{"compound": "alpha-GaLiO2", "system": "under uniaxial strain of -1.5% in the [0001] direction", "method": "DFT (PBEsol)", "average lateral strain [%]": 0.164}
{"compound": "CaGaO4Y", "space_group": "I4mm", "method": "MACE-MPA-0 (machine-learned potential)", "ΔHf [eV per atom]": -2.85}
{"compound": "orthorhombic tridymite (O2Si)", "space_group": "C222_1", "method": "PBE+D4", "remark": "doubtful", "reciprocal of the direction-averaged inverse hole effective mass [mₑ]": 2.306}
{"compound": "CsCo2F7", "space_group": "Cmmm", "method": "DFT (r2SCAN)", "max. atomic spin moment ms [Bohr magnetons]": 3.140}
{"compound": "ordered Hf0.25Ti0.75Si2", "space_group": "C222", "system": "biaxial ε∥ = +1%, (001) plane", "method": "WC", "DOS within ~0.4 eV of EF [states/eV per atom]": 0.344}
{"compound": "cubic antiperovskite Ca3NSb", "system": "under uniaxial strain of +2% in the [110] direction", "experimental value": "unstrained Ca3NSb (Pm-3m): volume 22.87 Å³/atom (diffraction)", "method": "DFT (PBEsol)", "average volume per atom [Å^3/atom]": 22.4}
{"compound": "anatase-type O2Zr", "space_group": "I4_1/amd", "experimental value": "O2Zr (P21/c): volume 11.74 Å³/atom (diffraction)", "method": "DFT (r2SCAN)", "average volume per atom [Å^3/atom]": 14.4}
{"compound": "BaGa2Pb2Zr", "space_group": "Amm2", "method": "PET-OMat-S (machine-learned potential)", "lowest q = 0 optical phonon frequency ν_opt (minus sign if imaginary) [1/cm]": 29.96}
{"compound": "CaCd2", "space_group": "Imma", "method": "DFT (PBE)", "calculated electronic band gap [eV]": 0.00}
{"compound": "B2 AgMg", "experimental value": "volume 16.85 Å³/atom (diffraction)", "method": "SCAN", "average volume per atom [Å^3/atom]": 17.5}
{"compound": "NaLiY2Te4", "space_group": "Cm", "method": "DFT-LDA", "remark": "doubtful: it includes the strain energy of another functional's geometry", "ΔHf [eV per atom]": -1.28}
{"compound": "MnPtSn", "space_group": "P42/mmc", "method": "MACE-MPA-0 (machine-learned potential)", "GH [GPa]": 32.27, "VRH-averaged elastic modulus E [GPa]": 88.37, "second-order elastic constant C11 [GPa]": 153.2, "second-order elastic constant C12 [GPa]": 79.74, "second-order elastic constant C13 [GPa]": 96.09, "second-order elastic constant C33 [GPa]": 171.0}
{"compound": "ordered PdSe1.5S0.5", "space_group": "Pc", "system": "under 2 GPa", "method": "DFT-LDA", "DOS within ~0.4 eV of EF [states/eV per atom]": 0.558}
{"compound": "Ga2In2SeTe3", "space_group": "Fmm2", "system": "biaxial ε∥ = +3%, (100) plane", "method": "r2SCAN+rVV10", "reciprocal of the direction-averaged inverse hole effective mass [mₑ]": 0.426}
{"compound": "BrCl2Li3", "space_group": "P-6m2", "method": "MACE-MPA-0 (machine-learned potential)", "ΔHf [eV per atom]": -1.77}
{"compound": "Sb2Se3", "space_group": "Pnma", "system": "biaxial ε∥ = -2%, (100) plane", "experimental value": "unstrained Sb2Se3 (Pnma): volume 26.92 Å³/atom (diffraction)", "method": "PBE+D3(BJ)", "average volume per atom [Å^3/atom]": 25.9}
{"compound": "ThCr2Si2-type As2BaPd2", "method": "DFT (r2SCAN)", "N(EF) [states/eV per atom]": 0.415}
{"compound": "CuNi", "space_group": "P-6m2", "method": "DFT (PBE)", "average vF [10⁵ m/s]": 3.466}
{"compound": "Sc2AlBiO6", "space_group": "R3", "system": "R3 order with 88% unlike pairs", "method": "DFT (PBEsol)", "ΔHf [eV per atom]": -2.84}
{"compound": "Ga3AlN4", "space_group": "Pm", "system": "+1.5% shear strain between [010] and [001]", "method": "GFN1-xTB (tight binding)", "strain energy per atom [meV atom⁻¹]": 0.490, "τ_shear [GPa]": 0.821}
{"compound": "HfTi2V2N5", "space_group": "Immm", "method": "DFT (PBEsol)", "maximum distance from N to its first-shell neighbors [angstrom]": 2.181}
{"compound": "Cs4S4Sn", "space_group": "P-43m", "method": "PBE0@PBE", "calculated smallest direct gap [eV]": 4.230}
{"compound": "W2Ti2STe7", "space_group": "Cm", "method": "DFT (PBE)", "remark": "doubtful: it includes the strain energy of another functional's geometry", "ΔHf [eV per atom]": -0.34}
{"compound": "La2MnSnO6", "space_group": "C2/m", "system": "+1% uniaxial strain along [100]", "method": "DFT (PBEsol)", "total magnetic moment per atom [μ_B/atom]": 0.50}
{"compound": "rocksalt ClLi", "space_group": "Fm-3m", "experimental value": "band gap 9.5 eV (rock-salt, approximate)", "method": "DFT (r2SCAN)", "calculated electronic band gap [eV]": 7.44}
{"compound": "O3PbTi", "space_group": "Amm2", "system": "with the lattice vectors of PbZrO3", "method": "PW91", "calculated smallest direct gap [eV]": 2.824}
{"compound": "Ag2Cu4NiPt", "space_group": "P4/mmm", "system": "biaxial ε∥ = -1.2%, (001) plane", "method": "DFT (r2SCAN)", "calculated electronic band gap [eV]": 0.00}
{"compound": "Ta4Co6RhCu", "space_group": "Cm", "method": "DFT (r2SCAN)", "total magnetic moment per atom [μ_B/atom]": 0.73}
{"compound": "Ge2SiN4", "space_group": "R3m", "method": "DFT (PBE)", "reciprocal of the direction-averaged inverse hole effective mass [mₑ]": 0.691}
{"compound": "NdZn2Si2", "space_group": "I4/mmm", "system": "at 2 GPa", "method": "DFT (PBEsol)", "DOS within ~0.2 eV of EF [states/eV per atom]": 1.453, "spin polarization near the Fermi level [%]": 69.33, "max. atomic spin moment ms [Bohr magnetons]": 3.101}
{"compound": "InMo3Te3", "space_group": "P6_3/m", "experimental value": "a = 9.342 Å", "method": "DFT (r2SCAN)", "cell length a [angstrom]": 9.618, "length of lattice vector c [angstrom]": 4.591, "ρ_calc [g/cm3]": 7.094, "average nearest-neighbor distance ⟨dNN⟩ [angstrom]": 2.854, "smallest first-neighbour distance of molybdenum [angstrom]": 2.634, "maximum distance from Mo to its first-shell neighbors [angstrom]": 2.885}
{"compound": "Ag5Gd4Ge8Sc5", "space_group": "Immm", "method": "PBE+U", "ΔHf [eV per atom]": -0.57}